Zn2GeSiN4 (Pc) (-0.5% uniaxial strain along [001]) was studied in DFT-PBE, where its unit cell dimension a equals 5.156 Å, its length of lattice vector b equals 5.402 Å, its cell parameter along the c axis equals 8.171 Å, its ρ equals 5.371 g/cm3, its average distance from each atom to its closest neighbor equals 1.844 Å and its minimum first-shell coordination distance d_min of N equals 1.753 Å.
AlCu (R-3m, #166) ((10-10) plane strained biaxially by +1.6%) was studied in DFT-PBE, where its density of electronic states g(E) within roughly 0.2 eV on either side of the Fermi level equals 0.330 states/eV per atom, its E(ε) − E(0) equals 3.072 meV per atom and its mean in-plane stress σ∥ (positive = tensile) equals 2.502 GPa.
Within DFT-PBE, Cd2SSe (Cm) (+1% biaxial strain in the (100) plane) is found to have a harmonic mean of the directional hole effective masses of 0.236 m_e, an E(ε) − E(0) of 0.970 meV per atom and a mean in-plane stress σ∥ (positive = tensile) of 0.630 GPa.
Within DFT-PBE, BiI3 (P-31m) is found to have a theoretical Eg (direct) of 2.203 eV. Experimentally, BiI3 (R-3) has a smallest direct gap of 1.96 eV (single crystal, spectroscopic ellipsometry).
Within DFT-PBE, As7Ho2Ni12 (P-6, #174) is found to have an average volume per atom of 13.8 Å³ per atom.
Within DFT-r2SCAN, O8TiV3 (P2/m, #10) (at a pressure of 10 GPa) is found to have a longest O bond length in the first coordination shell of 1.964 Å and a ΔV/V0 of -3.756 %.
Sc5Al2N7 (R-3m) (+1.5% biaxial strain in the (0001) plane) was studied in PET-OMat-S (machine-learned potential), where its E(ε) − E(0) equals 7.084 meV per atom and its mean in-plane stress σ∥ (positive = tensile) equals 6.959 GPa.
Within DFT (LDA), rock-salt SbSn (Fm-3m, #225) is found to have a density of electronic states g(E) within roughly 0.2 eV on either side of the Fermi level of 0.433 states/eV per atom and a mean carrier speed at the Fermi energy of 13.79 10⁵ m/s.